CdBeSe<sub>2</sub> (space group Pmc2<sub>1</sub>, orthorhombic) by r²SCAN (remark: without LO-TO splitting) -> ω<sub>max</sub>(Γ) 513 cm⁻¹
PtCuBa<sub>2</sub>Ge<sub>6</sub> (space group Amm2, orthorhombic) by MACE-MPA-0 (machine-learned potential) -> bulk modulus K 62 GPa
half-Heusler PdTiGe by TASK -> theoretical band gap E<sub>g</sub> 0.8 eV
Cu (space group Fm-3m, cubic), under uniaxial strain of -1% in the [110] direction by PBEsol -> mean atomic volume 11 Å³ per atom; vs expt.: unstrained Cu (Fm-3m): volume = 11.83 Å³/atom (diffraction)